[r2SCAN with the coupling to phonons] Y3AsSe2 (Immm): electronic heat capacity coefficient calculated with r2SCAN, after any correction for spin-orbit interaction = 7.61 mJ/(mol K²)
[r2SCAN] UH8C6O6 (P-1): mean atomic volume = 11.2 Å^3/atom [observed: volume 10.54 Å³/atom (293 K, diffraction)]
[r2SCAN] CaPbTe2 (I41/amd): D_calc = 6.16 g/cc, cohesive energy E_c = 3.56 eV per atom
[r2SCAN] Zn2InPN4 (Pmn21): aa component of the lattice thermal conductivity tensor at room temperature (BTE with r2SCAN force constants) = 31.46 W/(m·K), κ_L along b at room temperature (r2SCAN, phonon BTE) = 23.59 W/(m·K), κ_L,c(300 K) from DFT (r2SCAN) + phonon BTE = 31.29 W/(m·K), thermal-conductivity-weighted median phonon mean free path at room temperature from r2SCAN BTE calculations = 367.1 nm, average lattice thermal conductivity κ_L at room temperature without isotope scattering (Boltzmann transport equation, r2SCAN) = 29.55 W/(m·K), Γ_4ph/Γ_total of heat-carrying phonons at room temperature (r2SCAN, BTE) = 3.8 %